Calculated properties

| Formula | Symmetry | System | Method | Result | expt. |
|---|---|---|---|---|---|
| Rb2HgSnTe4 | #121 | - | r²SCAN's bands fitted to HSE06's (with spin-orbit coupling) | band gap of the bands used, in HSE06 with spin-orbit coupling 1.00 eV | - |
| delta′-niobium nitride | P6$_{3}$/mmc, No. 194 | - | r2SCAN | shear modulus 213 GPa; Young's modulus 527 GPa | NbN (hexagonal epsilon-NbN, P63/mmc): shear modulus = 200.5 GPa (ceramic, 300 K, ultrasonic interferometry); NbN (ε, hexagonal, P63/mmc): Young's modulus = 480 GPa |
| Heusler Co2FeSn | Fm-3m | (110) surface | r2SCAN | work function 4.62 eV | - |
| ScIrSb | F-43m, No. 216 | - | r2SCAN | shear modulus 56 GPa; Young's modulus 148 GPa | - |
| CaF2-type uranium dinitride | - | - | r2SCAN | magnetic moment 0.00 μB/atom | - |
| Rb$_{3}$BP$_{2}$ | C2/c, No. 15 | - | r2SCAN | lattice thermal conductivity along a at 300 K by the Boltzmann equation in r2SCAN 0.71 W/(m K); lattice thermal conductivity along b at 300 K by the Boltzmann equation in r2SCAN 0.47 W/(m K); lattice thermal conductivity along c at 300 K by the Boltzmann equation in r2SCAN 0.71 W/(m K); free path beyond which half of the heat is carried at 300 K by the Boltzmann equation in r2SCAN 13.9 nm; mean lattice thermal conductivity with one isotope of each element at 300 K by the Boltzmann equation in r2SCAN 0.61 W/(m K); share of the heat-carrying phonons' scattering that is by four-phonon collisions at 300 K by the Boltzmann equation in r2SCAN 16.6 % | - |
| SrAg2In3 | C2/m | - | r2SCAN | phonon-limited resistivity at 300 K along the best direction in r2SCAN 17.51 μΩ cm | - |
| Li$_{4}$Ba$_{3}$Bi$_{4}$ | Immm, No. 71 | - | r2SCAN | shear modulus 22 GPa; Young's modulus 54 GPa | - |
| BaLaCuTe$_{3}$ | Pnma, No. 62 | - | r²SCAN+rVV10 | computed band gap 1.00 eV | - |
| NbRh$_{2}$ | Cmmm, No. 65 | - | r2SCAN | formation energy -0.55 eV/atom | - |
| Zn$_{2}$SiTe$_{4}$ | I-42m, No. 121 | - | r2SCAN | lattice thermal conductivity in its best direction at 300 K by the Boltzmann equation in r2SCAN 6.92 W/(m K); mean lattice thermal conductivity with one isotope of each element at 300 K by the Boltzmann equation in r2SCAN 5.57 W/(m K); share of the heat-carrying phonons' scattering that is by four-phonon collisions at 300 K by the Boltzmann equation in r2SCAN 9.0 %; free path beyond which half of the heat is carried at 300 K by the Boltzmann equation in r2SCAN 112.9 nm; lattice thermal conductivity along a at 300 K by the Boltzmann equation in r2SCAN 4.70 W/(m K); lattice thermal conductivity along b at 300 K by the Boltzmann equation in r2SCAN 4.70 W/(m K) | - |
| LaAgOTe | P4/nmm, No. 129 | - | r2SCAN | shear modulus 33 GPa; Young's modulus 85 GPa | - |
| BaCaMgAs2 | Cmc21 | - | Boltzmann equation in r²SCAN+rVV10 | share of the lattice thermal conductivity that is tunnelling between modes at 300 K by the Boltzmann equation in r2SCAN 3.80 %; ratio of the best direction's lattice thermal conductivity to the worst's at 300 K by the Boltzmann equation in r2SCAN 1.57; lattice thermal conductivity in its worst direction at 300 K by the Boltzmann equation in r2SCAN 1.86 W/(m K); mean width of the phonons, as a share of their frequency, at 300 K by the Boltzmann equation in r2SCAN 1.47 %; mean lattice thermal conductivity in r2SCAN with dispersion forces at 300 K 2.28 W/(m K) | - |
| Y$_{6}$Ag$_{2}$In | Immm, No. 71 | - | r2SCAN | shear modulus 21 GPa; Young's modulus 56 GPa | - |
| ZrTi$_{5}$C$_{6}$ | C2/m, No. 12 | - | r2SCAN | shear modulus 183 GPa; Young's modulus 442 GPa | - |
| Nb3Mo3AlSn | R3 | - | r²SCAN+rVV10 | density 8.82 g/cm³; energy above competing phases 32 meV/atom; cohesive energy 5.91 eV/atom; states at Fermi level 0.50 per eV per atom | - |
| FeCo$_{6}$Al$_{5}$ | Cmmm, No. 65 | - | r2SCAN | shear modulus 122 GPa; Young's modulus 298 GPa | - |
| KAlSb$_{4}$ | Pnma, No. 62 | temperature: 300 | Boltzmann equation in PBEsol | mean lattice thermal conductivity at 300 K by the Boltzmann equation in PBEsol 0.89 W/(m K); lattice thermal conductivity in its worst direction at 300 K by the Boltzmann equation in PBEsol 0.44 W/(m K); ratio of the best direction's lattice thermal conductivity to the worst's at 300 K by the Boltzmann equation in PBEsol 4.09; mean width of the phonons, as a share of their frequency, at 300 K by the Boltzmann equation in PBEsol 2.27 %; share of the lattice thermal conductivity that is tunnelling between modes at 300 K by the Boltzmann equation in PBEsol 9.05 % | - |
| Sc3GeSe2 | Immm | - | r2SCAN | density 4.90 g/cm³; energy above competing phases -20 meV/atom; cohesive energy 5.10 eV/atom; states at Fermi level 0.31 per eV per atom | - |
| NaCrF4 | P21/c | - | HSE06 | free path beyond which half of the heat is carried at 300 K by the Boltzmann equation in HSE06 3.3 nm; share of the heat-carrying phonons' scattering that is by four-phonon collisions at 300 K by the Boltzmann equation in HSE06 19.8 %; rise in the lattice thermal conductivity in HSE06 at 300 K with one isotope of each element 0.09 % | - |
| magnesium tetraboride (MgB$_{4}$) | Pnma, No. 62 | - | r²SCAN+rVV10 | density 2.53 g/cm³; energy above competing phases -3 meV/atom; cohesive energy 5.58 eV/atom | density = 2.495 g/cm³ (pycnometry) |
| MgNi$_{4}$O$_{8}$ | R-3m, No. 166 | temperature: 300 | r²SCAN+U | share of the heat-carrying phonons' scattering that is by four-phonon collisions at 300 K by the Boltzmann equation in r2SCAN+U 2.7 %; free path beyond which half of the heat is carried at 300 K by the Boltzmann equation in r2SCAN+U 96.8 nm | - |
| bct tin | I4/mmm, No. 139 | - | r²SCAN+rVV10, calibrated | isomer shift of ¹¹⁹Sn 2.93 mm/s | - |
| SrMgZnSn$_{2}$(110) surface | P4/nmm, No. 129 | - | r2SCAN | surface energy 0.71 J/m2 | - |